DFT-PBEsol predicts that Co2 Ti2 Y1 [I4/mmm, #139] has an average volume per atom of 16 Å3/atom.

DFT-PBEsol predicts that Cr2Se3 [P-31c] (+1% biaxial strain in the (0001) plane) has an average volume per atom of 20 Å3/atom. Experiment gives unstrained Cr2Se3 (R-3) a volume of 19.49 Å³/atom (diffraction).

DFT-r2SCAN gives I6 K1 Sc2 [P-31m, #162] an average volume per atom of 42 Å3/atom.

DFT-r2SCAN predicts that Co2 Mg3 [P-3m1, #164] (remark: doubtful) has an average volume per atom of 18 Å3/atom.

DFT (LDA) predicts that Ba3Ga2Ge2 [Immm] has an average volume per atom of 29 Å3/atom.

DFT-PBEsol predicts that Fe1 Ni5 [P4/mmm, #123] has an average volume per atom of 11 Å3/atom.

r2SCAN+D3(BJ) predicts that Ge1 S2 [P4_2/nmc, #137] has an average volume per atom of 22 Å3/atom. As measured, Ge1 S2 (I-42d) has a volume of 22.88 Å³/atom (diffraction).

DFT-PBEsol gives Cd1 Pb3 Se2 Te2 [R3m, #160] an average volume per atom of 29 Å3/atom.

HSE06+D3 gives C1 O1 Te1 [R3m, #160] (+1% [11-20] uniaxial strain) an average volume per atom of 30 Å3/atom.

DFT-PBEsol gives Al2 O7 W2 [C2/m, #12] (at 10 GPa) an average volume per atom of 10 Å3/atom.

DFT-PBEsol predicts that Co3 Ge1 Ru1 Si3 [R3, #146] has an average volume per atom of 12 Å3/atom.

DFT-r2SCAN gives Ru1 V7 [I4/mmm, #139] an average volume per atom of 13 Å3/atom.

rVV10 gives C8H5ClN4 [P-1] (-0.5% biaxial strain in the (001) plane) an average volume per atom of 11 Å3/atom. Measurements on unstrained C8H5ClN4 (P-1) find a volume of 11.48 Å³/atom (187 K, diffraction).

PET-OMat-S (machine-learned potential) predicts that Ag1 Ga1 Sc1 [P-62m, #189] has an average volume per atom of 19 Å3/atom.

DFT-PBEsol gives Au1 Ga1 S2 [I-42d, #122] (remark: doubtful) an average volume per atom of 21 Å3/atom.

DFT-r2SCAN predicts that MnCo4In3 [R-3m] (remark: doubtful) has an average volume per atom of 14 Å3/atom.